First-principles data

Q: What does optB88-vdW give for rhombohedral Ta2V3Al in No. 166?
A: The calculated energy gap is 0.0 eV.

Q: What does DFT-LDA give for orthorhombic bismuth tungstate (Bi2WO6) in No. 41 (-2.25% uniaxial deformation along [010])?
A: The calculated energy gap is 2.1 eV.

Q: What does HSE give for orthorhombic SnSi5 in No. 36 (at the lattice parameters of GeSi5)?
A: The calculated energy gap is 0.7 eV.

Q: What does HSE06+D3 give for rock-salt magnesium selenide?
A: The calculated energy gap is 2.7 eV.
In the lab, MgSe (zinc blende, F-43m) shows a band gap of 4.05 eV (300 K).

Q: What does vdW-DF-cx give for tetragonal ordered HgS0.2Se0.8 in No. 82?
A: The calculated energy gap is 0.0 eV.

Task: estimate the DD-RSH-CAM result for monoclinic Te4Sb3AsCl4 in No. 8 (under biaxial strain of -1% in the (001) plane).
Answer: calculated energy gap 1.1 eV

Task: estimate the r²SCAN result for tetragonal YGaO2S in No. 99 (at the lattice parameters of YAlO2S).
Answer: calculated energy gap 3.0 eV

Q: What does r²SCAN give for orthorhombic Cu2CdGeS2Te2 in No. 42?
A: The calculated energy gap is 0.2 eV.

Task: estimate the r²SCAN result for rhombohedral In3Ga2N4As in No. 160 (+1.5% uniaxial deformation along [0001]).
Answer: calculated energy gap 0.0 eV

Q: What does HSE give for monoclinic K2HgSiS3Se in No. 8?
A: The calculated energy gap is 2.0 eV.

Task: estimate the DFT-LDA result for orthorhombic PtRh3 in No. 65.
Answer: calculated energy gap 0.0 eV

Task: estimate the GLLB-SC result for tetragonal SnCd3Te4 in No. 121.
Answer: calculated energy gap 1.2 eV

Task: estimate the HSEsol+SOC result for TaWMo2N4 in Amm2.
Answer: calculated energy gap 0.0 eV

Q: What does HSE give for cubic ordered ZnSe0.75S0.25 in No. 215?
A: The calculated energy gap is 2.6 eV.

Q: What does GLLB-SC give for orthorhombic sodium carbide (NaC) in No. 71?
A: The calculated energy gap is 6.5 eV.

Task: estimate the r²SCAN result for cubic TiRh7 in No. 225.
Answer: calculated energy gap 0.0 eV

Task: estimate the GGA-PBEsol result for CdSnSSe in R-3m (on the lattice of PbSnSSe).
Answer: calculated energy gap 0.3 eV

Q: What does DFT-LDA give for YAlH6 in R-3m?
A: The calculated energy gap is 0.0 eV.

Task: estimate the r²SCAN result for orthorhombic ordered Ge0.75Si0.25 in No. 51 (under biaxial strain of -1.5% in the (010) plane).
Answer: calculated energy gap 0.4 eV

Q: What does HSE12+SOC give for tetragonal KCuCl2 in No. 122?
A: The calculated energy gap is 3.5 eV.

Task: estimate the HSE result for MoAs2 in C2/m (+4.5% shear strain between [001] and [010]).
Answer: calculated energy gap 0.0 eV
In experiments on unstrained MoAs2 (C2/m), the band gap is 0 eV (a metal, no gap).

Q: What does DD-PBE0 give for tetragonal BAl4As4Sb in No. 119 (shear strain of +3% between the [100] and [001] directions)?
A: The calculated energy gap is 0.9 eV.

Q: What does WC give for cubic ordered Zr0.5Hf0.5Zn2 in No. 216?
A: The calculated energy gap is 0.0 eV.

Q: What does HSE give for tetragonal CoIr5 in No. 123?
A: The calculated energy gap is 0.0 eV.

Q: What does DFT-LDA give for monoclinic BeZnCd4Se6 in No. 8 (at the lattice parameters of BeZnCd4S6)?
A: The calculated energy gap is 1.3 eV.

Task: estimate the HSE result for tetragonal Au4Al2Sn3BiSb2 in No. 121.
Answer: calculated energy gap 0.0 eV

Task: estimate the GFN1-xTB (tight binding) result for GeSi4 in I-4m2 (at 1 GPa).
Answer: calculated energy gap 0.4 eV
When Si0.8Ge0.2 (alloy, amorphous) is measured, the optical gap is 1.62 eV (film, hydrogenated (a-Si1-xGex:H), glow discharge).

Task: estimate the HSE result for epsilon-FeSi-type nickel monosilicide (-2.4% uniaxial deformation along [111]).
Answer: calculated energy gap 0.0 eV
When unstrained NiSi (Pnma) is measured, the band gap is 0 eV (a metal, no gap).

Task: estimate the evGW0@PBEsol result for orthorhombic CaInBr3 in No. 63.
Answer: calculated energy gap 4.7 eV

Q: What does HSE give for Pd4SiGe in Imma?
A: The calculated energy gap is 0.0 eV.

Task: estimate the HSE result for Ca2Pd3Si in R-3m (+2% biaxial strain in the (11-20) plane).
Answer: calculated energy gap 0.0 eV

Task: estimate the HSE result for tetragonal AgZn2AlS4 in No. 121.
Answer: calculated energy gap 3.1 eV